{"compound": "HfNbZrTiO8", "space_group": "Pm", "method": "GGA-PBEsol", "density [g/cm³]": 6.836, "mean distance to the nearest neighbour [Å]": 2.023, "lattice constant a [Å]": 5.312, "lattice constant b [Å]": 3.357, "lattice constant c [Å]": 7.613, "β of the conventional cell [°]": 105.5}
{"compound": "Ag2Se (100)", "space_group": "Cmcm", "system": "4.5 Å slab", "method": "HSE06@PBE", "theoretical smallest direct gap [eV]": 2.808, "measured": "bulk Ag2Se (P212121): band gap = 0.2 eV (polycrystal)"}
{"compound": "cubic double perovskite Ba2YNbO6 (110)", "system": "5.9 Å slab", "method": "HSE06@PBE", "theoretical smallest direct gap [eV]": 3.726, "measured": "bulk Ba2YNbO6 (Fm-3m): band gap = 3.8 eV (powder, diffuse reflectance)"}
{"compound": "Ag2As2S3TeSe2", "space_group": "Cm", "method": "PET-OMat-S (machine-learned potential)", "volume [Å³ per atom]": 27.9}
{"compound": "Fe3Co", "space_group": "Pmma", "method": "EAM (force field)", "bulk modulus [GPa]": 179}
{"compound": "AlBN2", "system": "N-site C (next to 2 B) in a sheet, sublattice concentration 1/16", "method": "PBE+D4", "remark": "doubtful", "net spin moment of the cell [μB]": 1}
{"compound": "Mg4ZnCdO6", "space_group": "Pm", "method": "DFT-LDA", "remark": "doubtful: it includes the strain energy of another functional's geometry", "energy of mixing from Mg2ZnO3 and Mg2CdO3 in the P21/m structure [meV/atom]": 15.45}
{"compound": "HfZr2Ti2N5", "space_group": "R3m", "method": "SevenNet-l3i5 (machine-learned potential)", "bulk modulus [GPa]": 256}
{"compound": "fluorite CdF2 (111)", "system": "9.5 Å slab", "method": "GGA-PBE", "electron affinity [eV]": 5.16, "measured": "CdF2 (fluorite, Fm-3m): electron affinity = 4 eV (single crystal, photoemission yield)"}
{"compound": "Ti3WTe6S2", "system": "2D sheet", "method": "WC", "remark": "doubtful", "work function [eV]": 4.98}
{"compound": "ordered Mg0.4Zn0.6O", "space_group": "R-3m", "system": "Zn-site Cu (site 1 of 2), doped with 16.7% copper", "method": "GGA-PBE", "net spin moment of the cell [μB]": 1, "largest spin moment on one atom [μB]": 0.573}
{"compound": "B19 MoIr (100)", "space_group": "Pmma", "system": "8.9 Å slab", "method": "GGA-PBE", "theoretical band gap [eV]": 0.00, "measured": "bulk MoIr (Pmma): band gap = 0 eV (a metal, no gap)"}
{"compound": "ScGe (001)", "space_group": "Cmcm", "system": "5.6 Å slab", "method": "GGA-PBEsol", "work function [eV]": 3.69}
{"compound": "ordered Sc0.5Al0.5N (101)", "space_group": "I41/amd", "system": "7.7 Å slab", "method": "GGA-PBEsol", "theoretical band gap [eV]": 1.35}
{"compound": "2H-AlP (11-20)", "system": "7.8 Å slab", "method": "DFT-LDA", "ionization potential [eV]": 6.02}
{"compound": "PdNi", "space_group": "R-3m", "system": "(10-10) surface, 6.1 Å film", "method": "GGA-PBEsol", "work function [eV]": 5.04}